compound  symmetry  case  theory  atomic volume [Å^3/atom]  measured
CsCl-type CsI  -  -  r2SCAN  49.1  volume 47.62 Å³/atom (diffraction)
Si2CO6  C2  P = 10 GPa  MACE-MPA-0 (machine-learned potential)  9.7  -
SrCu4As2  R-3m  (0001) in-plane biaxial strain of -2%  MACE-MPA-0 (machine-learned potential)  16.8  unstrained SrCu4As2 (R-3m): volume 17.08 Å³/atom (diffraction)
La3Sn2N3O4  Immm  -  PBE  14.9  -
Hf2ZrTiO8  Pmm2  uniaxial [100] strain of +3%  PBE  13.8  -
ScGaSi2O7  C2  P = 5 GPa  PBEsol  10.6  -
HfOs2  P63/mmc  +0.75% uniaxial strain along [11-20]  MACE-MPA-0 (machine-learned potential)  16.8  -
Sc5YN6  P4/mmm  -  PBEsol  11.8  -
LaB6  Pm-3m  P = 6 GPa  PBEsol  9.8  LaB6 (Pm-3m) at ambient pressure: volume 10.26 Å³/atom (diffraction)
AlCu  Imma  -  PET-MAD-S 1.6 (machine-learned potential)  13.3  AlCu (C2/m): volume 14.03 Å³/atom (diffraction)
NbWO5  I4mm  -  PBEsol  18.4  -
Hf3Ta2Se8Te2  P3m1  P = 1.5 GPa  r²SCAN+D3(BJ)  23.8  -
SnCO4  Cc  (001) in-plane biaxial strain of +2%  PET-MAD-S 1.6+D3(BJ) (machine-learned potential)  12.1  -
CuGaSTe  R3m  +1% uniaxial strain along [0001]  PBEsol  22.4  -
Gd2O3  P-4m2  -  rigid-ion Morse (force field)  17.7  Gd2O3 (Ia-3): volume 15.70 Å³/atom (diffraction)
Si2CGe  P3m1  -  r2SCAN  15.2  -